Task: estimate the PBE+D3(BJ) result for ZrS2 [P-3m1].
Answer: atomic volume 21.8 Å3/atom

Q: What does DFT-PBE give for orthorhombic Ta3W2C5 [Immm]?
A: The atomic volume is 10.9 Å3/atom.

Q: What does optB86b-vdW give for orthorhombic TiSi [Cmmm] (under biaxial strain of -1% in the (010) plane)?
A: The atomic volume is 14.4 Å3/atom.

In experiments on LaRh3 (R-3m) at ambient pressure, the volume is 18.06 Å³/atom (diffraction).
Task: estimate the DFT-PBEsol result for rhombohedral LaRh3 [R-3m] (9 GPa).
Answer: atomic volume 16.8 Å3/atom